Al3Sc(223) slab, L12 structure, unreconstructed, vicinal to (111), lowest-energy edge termination in PBEsol at midway chemical potentials, whose least coordinated atom is Sc with 7 neighbours, with 0.33 more Sc atoms per period than the crystal and its terraces would have / r2SCAN+rVV10 on rescaled PBEsol geometries (remark: not checked against measurements) / work function Φ: 4.14 eV
Cu in #225, cleavage fracture along a (111) sheet of H_i defects, H at the cleaved surface after relaxation, H areal density 9.04 nm⁻², i.e. 1 per 2 in-plane primitive cells, uncharged cell, interlayer spacing 2.06 Å at the cut / r²SCAN / work function Φ (of the face with H): 4.84 eV
RuAl in #221, (4 4 -1) face, unreconstructed, vicinal to (110), second most stable step-edge termination (PBEsol, mid-range chemical potentials), lowest-coordinated atom 7-fold Ru, deficit of 0.5 Al atoms per period relative to bulk plus terraces / GGA-PBEsol (remark: not checked against measurements) / work function Φ: 4.81 eV
Rh2Si(101) slab in #62, outer planes as cut: Rh/Rh/Rh/Si at depths of 0.0/0.2/0.4/0.7 Å, number 1 by rising energy of 2 such terminations, which differ deeper down, axes: 5.5 × 3.9 × 7.4 Å / optB88-vdW//rev-vdW-DF2 (remark: not checked against measurements) / work function Φ: 4.87 eV
HfSi(210) slab in #62, outer planes as cut: Si2/Si2/Hf2/Hf2 at depths of 0.0/1.7/1.9/2.4 Å, axes: 6.9 × 3.8 × 5.2 Å / r2SCAN+rVV10//rev-vdW-DF2 (remark: not checked against measurements) / work function Φ: 5.09 eV
TiSi(011) slab in #62, outer planes as cut: Si2/Ti2/Ti2/Si2 at depths of 0.0/0.8/1.5/2.3 Å, axes: 6.5 × 3.6 × 5.0 Å / r2SCAN+rVV10//rev-vdW-DF2 (remark: not checked against measurements) / work function Φ: 4.64 eV
Ta(110) with 25% of its top-layer atoms replaced by Ir / r2SCAN+rVV10 (remark: the added element's arrangement is assumed) / work function Φ: 4.66 eV
PtSi(201) slab in #62, outer planes as cut: Si/Pt/PtSi/PtSi at depths of 0.0/0.3/0.6/1.7 Å, axes: 5.7 × 3.6 × 6.0 Å / optB88-vdW//rev-vdW-DF2 (remark: not checked against measurements) / work function Φ: 5.14 eV [experiment: PtSi (Pnma): work function = 5.4 eV (approximate mid-value of reported values)]
Ni2Si(111) slab in #62, outer planes as cut: Ni2/Si/Si/Ni at depths of 0.0/0.2/0.4/1.0 Å, axes: 5.0 × 3.7 × 7.0 Å / rev-vdW-DF2 (remark: not checked against measurements) / work function Φ: 4.84 eV [experiment: Ni2Si (Pnma): work function = 4.94 eV]
CuAl in C2/m, (201) surface, outer planes as cut: Cu2/Cu/AlCu/Al at depths of 0.0/0.1/0.7/0.8 Å, axes: 12.1 × 4.1 × 6.9 Å / optB88-vdW//rev-vdW-DF2 (remark: not checked against measurements) / work function Φ: 4.77 eV
Rh(100) slab in #225, no reconstruction / RPBE on rescaled PBEsol geometries (remark: not checked against measurements) / work function Φ: 4.89 eV [experiment: work function = 5.11 eV ((100) face)]
Fe in #229, (110) cleavage with Sn replacing Fe atoms at the fracture plane, Sn at the cleaved surface after relaxation, Sn areal density 4.55 nm⁻², i.e. 1 per 4 in-plane primitive cells, uncharged cell, interlayer spacing 1.97 Å at the cut / GGA-PBEsol / work function Φ (of the face with Sn): 4.43 eV